DFT results

Task: estimate the r2SCAN result for an In dopant on a Cd site (site 1 of 4) in Cd$_{4}$Hg$_{4}$S$_{5}$Te$_{3}$ (Pm) (1 in 8).
Answer: a-axis length 7.551 Å, unit-cell edge length b 4.371 Å, cell parameter along the c axis 14.47 Å, average distance from the dopant site to its 4 nearest neighbors 2.665 Å and change in cell volume per atom 0.887 %

Q: What does PBEsol give for Y$_{2}$PtAs$_{2}$ (P6$_{3}$mc)?
A: The a-axis length is 4.244 Å, the cell parameter along the c axis is 13.67 Å, the ρ is 8.142 g cm⁻³, the average nearest-neighbor distance is 2.733 Å and the shortest interatomic contact is 2.484 Å.

Task: estimate the r2SCAN result for LaCrS$_{3}$ (Pnma).
Answer: a-axis length 7.904 Å, unit-cell edge length b 3.823 Å and cell parameter along the c axis 13.19 Å
Experiment gives it a = 7.87, b = 3.85, c = 13.34 Å (on the paper's own axes).

Task: estimate the PBEsol result for Si6C5Ge (P-4m2).
Answer: a-axis length 3.163 Å and cell parameter along the c axis 13.96 Å